{"compound": "α-quartz GeO2", "system": "(0001) biaxial strain, ε = +1.2%", "method": "PET-OMat-S (machine-learned potential)", "volume per atom [Å³/atom]": 14.6, "measured": "unstrained GeO2 (P3121): volume 13.54 Å³/atom (298 K, diffraction)"}
{"compound": "HfWN2", "space_group": "P-6m2", "method": "DFT-PBEsol", "electronic DOS in a window of about ±0.2 eV centered on the Fermi energy [states/eV per atom]": 0.174, "average Fermi velocity [10⁵ m/s]": 2.811}
{"compound": "Pb2ZrSnO6", "space_group": "P4mm", "method": "rSCAN", "volume per atom [Å³/atom]": 14.0}
{"compound": "Cu2FeSnSe4", "space_group": "I-42m", "system": "+1.5% biaxial strain in the (001) plane", "method": "DFT-PBEsol", "lattice parameter a [Å]": 5.750, "lattice parameter c [Å]": 10.85, "ρ [g cm⁻³]": 5.717, "mean distance to the closest neighbouring atom [Å]": 2.408, "d_min(Se–first shell) [Å]": 2.366, "longest Se–neighbour distance in the first coordination sphere [Å]": 2.653, "measured": "unstrained Cu2FeSnSe4 (tetragonal, I-42m): a = 5.694 Å, density 5.6 g/cm³"}
{"compound": "ScNiP", "space_group": "F-43m", "method": "DFT-r2SCAN", "remark": "without LO-TO splitting", "highest optical phonon frequency at Γ [cm^-1]": 314}
{"compound": "ordered Mg0.5Zn0.5Bi2O6", "space_group": "Pm", "system": "(001) biaxial strain, ε = +1.6%", "method": "DFT-PBE", "theoretical energy band gap [eV]": 0.19}
{"compound": "SrY2CoO5", "space_group": "Immm", "method": "PET-OMat-S (machine-learned potential)", "remark": "without LO-TO splitting", "highest optical phonon frequency at Γ [cm^-1]": 783}
{"compound": "ordered In0.2Al0.8P0.6As0.4", "space_group": "R3m", "system": "(0001) biaxial strain, ε = +1.6%", "method": "DFT-PBE", "reciprocal of the direction-averaged inverse hole effective mass [m₀]": 0.287, "strain energy per atom [meV atom⁻¹]": 5.575, "mean biaxial stress (tension positive) [GPa]": 2.393}
{"compound": "ZnSnO3", "space_group": "R32", "system": "pressurized to 5 GPa", "method": "DFT-PBEsol", "relative volume variation [%]": -2.728}
{"compound": "SnGe3", "space_group": "P3m1", "system": "+4.5% shear strain between [1-100] and [11-20]", "method": "DFT (LDA)", "strain energy per atom [meV atom⁻¹]": 6.184, "shearing stress (τ) [GPa]": 1.759}
{"compound": "L10 CuNi", "space_group": "P4/mmm", "method": "DFT-r2SCAN", "remark": "without LO-TO splitting", "highest optical phonon frequency at Γ [cm^-1]": 288}
{"compound": "Bi2Sb4Se2Te7", "space_group": "Cm", "method": "PBE+D3(BJ)", "volume per atom [Å³/atom]": 31.1}
{"compound": "CrMoN2", "space_group": "P-3m1", "system": "(0001) biaxial strain, ε = +2%", "method": "revTPSS", "electronic DOS in a window of about ±0.2 eV centered on the Fermi energy [states/eV per atom]": 0.677, "average Fermi velocity [10⁵ m/s]": 4.236}
{"compound": "zincblende AlAs", "system": "+2% biaxial strain in (111), no Poisson relaxation", "method": "PET-MAD-S 1.6 (machine-learned potential)", "strain energy per atom [meV atom⁻¹]": 9.577, "mean biaxial stress (tension positive) [GPa]": 3.187}
{"compound": "BiMnO2S", "space_group": "Fmm2", "method": "rev-vdW-DF2", "electronic DOS in a window of about ±0.4 eV centered on the Fermi energy [states/eV per atom]": 0.291, "maximum site-projected spin moment [μ_B]": 2.936}
{"compound": "ordered PbS0.75Se0.25", "space_group": "R-3m", "system": "pressurized to 1.5 GPa", "method": "DFT-PBE", "volume per atom [Å³/atom]": 27.1}
{"compound": "ordered Ba0.5Sr0.5RuO3", "space_group": "Pmma", "system": "Pmma ordered phase, 33% dissimilar pairs", "method": "DFT-r2SCAN", "remark": "doubtful: it includes the strain energy of another functional's geometry", "formation energy from the elements [eV per atom]": -2.03}
{"compound": "Mg2SnTiO6", "space_group": "Pmm2", "method": "revPBE", "formation energy from the elements [eV per atom]": -2.10}
{"compound": "ordered YTa0.5Nb0.5O4", "space_group": "C2", "system": "(010) biaxial strain, ε = -2.4%", "method": "SevenNet-l3i5 (machine-learned potential)", "volume per atom [Å³/atom]": 12.4}
{"compound": "AgCuO", "space_group": "Cmme", "system": "pressurized to 2.5 GPa", "method": "PET-OMAD-S (machine-learned potential)", "remark": "without LO-TO splitting", "highest optical phonon frequency at Γ [cm^-1]": 675}
{"compound": "TiS", "space_group": "P-6m2", "method": "DFT-PBE", "average Fermi velocity [10⁵ m/s]": 2.528}
{"compound": "BaCa2V2O7", "space_group": "Cmcm", "method": "PBE+U", "volume per atom [Å³/atom]": 12.8}
{"compound": "Al3GaS6", "space_group": "R3", "method": "DFT-PBE", "theoretical minimum direct energy gap [eV]": 2.071}
{"compound": "B3 ZnO", "method": "GW (G₀W₀@PBE)", "theoretical energy band gap [eV]": 1.72, "measured": "band gap 3.27 eV (zinc blende)"}
{"compound": "rocksalt ZrN", "system": "ε_[110] = -0.8%, uniaxial", "method": "rev-vdW-DF2", "electronic DOS in a window of about ±0.2 eV centered on the Fermi energy [states/eV per atom]": 0.330, "average Fermi velocity [10⁵ m/s]": 10.22, "strain energy per atom [meV atom⁻¹]": 0.769, "uniaxial stress (+ tensile, − compressive) [GPa]": -2.659}
{"compound": "TiMoRu3Co3", "space_group": "Pm", "method": "SevenNet-l3i5 (machine-learned potential)", "remark": "without LO-TO splitting", "highest optical phonon frequency at Γ [cm^-1]": 264}
{"compound": "Fe3Co3Zn2C2", "space_group": "P4mm", "system": "(001) biaxial strain, ε = +2%", "method": "DFT-PBEsol", "total magnetic moment per atom [μB per atom]": 0.52}
{"compound": "LaLuAl2O6", "space_group": "R32", "method": "DFT-PBE", "reciprocal of the direction-averaged inverse hole effective mass [m₀]": 0.943}
{"compound": "Ga2AlN3", "space_group": "C2/c", "system": "in the Sc2AlN3 lattice", "method": "DFT-PBE", "theoretical energy band gap [eV]": 0.59, "measured": "Ga2AlN3 (alloy, P63mc): band gap 4.09 eV (film, photoluminescence peak)"}
{"compound": "Mn2Sb", "space_group": "P4/nmm", "system": "AFM, alternating (110) planes", "method": "DFT-PBE", "total magnetic moment per atom [μB per atom]": 0.47, "measured": "Mn2Sb (P4/nmm): saturation moment per atom 0.624 μB"}
{"compound": "MgGeSb2", "space_group": "Pna21", "system": "+1% biaxial strain in the (001) plane", "method": "DFT-PBE", "effective mass of electrons [m₀]": 0.04}
{"compound": "PbSiO4", "space_group": "F-43m", "method": "DFT-PBE", "volume per atom [Å³/atom]": 24.8}